Simulation summary

- Ba₂ZrSnO₆ in P4/mmm, #123: PBE0@PBE calculated energy band gap 4.8 eV [expt.: BaZr0.5Sn0.5O3 (alloy, Pm-3m): band gap = 4.2 eV (UV-vis diffuse reflectance at room temperature)]
- Hf₂SeS in P-3m1, #164, at the lattice parameters of Ti₂SeS: r2SCAN calculated energy band gap 0.0 eV
- Ag4Ru5 in I4/mmm: MACE-MPA-0 (machine-learned potential) formation enthalpy 0.2 eV/atom
- NbAg₃ in P4/nmm, #129, under uniaxial strain of -1.5% in the [001] direction: PBEsol reflectance at 589 nm 67.58 %, optical constant n at 589 nm 2.129, 589 nm extinction coefficient 4.059, optical constant n at 193 nm 0.967, 193 nm extinction coefficient 1.794
- Sn₅S₂Se₂Te in R3m, #160, -0.8% isotropic strain within the (10-10) plane: PBEsol energy relative to the unstrained structure 0.940 meV/atom, half-trace of the in-plane stress tensor (compression negative) -0.674 GPa
- TaNb₃B₄ in Pm-3m, #221, under uniaxial strain of -0.8% in the [110] direction: r2SCAN+D3(BJ) near-Fermi-level density of states (DOS, window half-width ≈ 0.2 eV) 0.206 states/eV per atom, energy relative to the unstrained structure 0.895 meV/atom, uniaxial stress (tension positive) -2.969 GPa
- CsRb₃Gd₄S₈ in R-3m, #166: HSE06 formation enthalpy -2.0 eV/atom
- HfCo₄Ge₆ in I-42m, #121: SCAN (remark: doubtful: the average over energy may be far from the value at the Fermi level itself, and can even change the other way) near-Fermi-level density of states (DOS, window half-width ≈ 0.4 eV) 0.488 states/eV per atom
- Nb2Co3Mo in R-3m: r2SCAN+rVV10 near-Fermi-level density of states (DOS, window half-width ≈ 0.2 eV) 0.994 states/eV per atom
- Na₂HI in P4/mmm, #123: LDA (remark: doubtful) electron effective mass m* 0.32 m0
- ZrCoNiZn in F222, +3% biaxial strain in the (110) plane: PET-OMat-S (machine-learned potential) (remark: doubtful: it relaxed to a cell whose proportions differ from the given one's by over 8%) volume per atom 14 Å3/atom
- GeSi₄C₅ in P3m1, #156: HLE17 directionally averaged hole effective mass (harmonic mean) 0.564 m0
- Cd₄Sb₂S in I4/mmm, #139: PET-MAD-S 1.6 (machine-learned potential) volume per atom 28 Å3/atom
- MgTaPdAu in P4mm, #99: SCAN+rVV10 near-Fermi-level density of states (DOS, window half-width ≈ 0.2 eV) 0.566 states/eV per atom, mean Fermi velocity ⟨vF⟩ 5.590 10⁵ m/s
- Cu₃AgCd₂Si₂Se₈ in C2, #5: OFR2 (remark: doubtful: it includes the strain energy of another functional's geometry) formation enthalpy -0.4 eV/atom
- BaLa₂O₄ in Cmcm, #63: HSE06 calculated minimum direct band gap 4.133 eV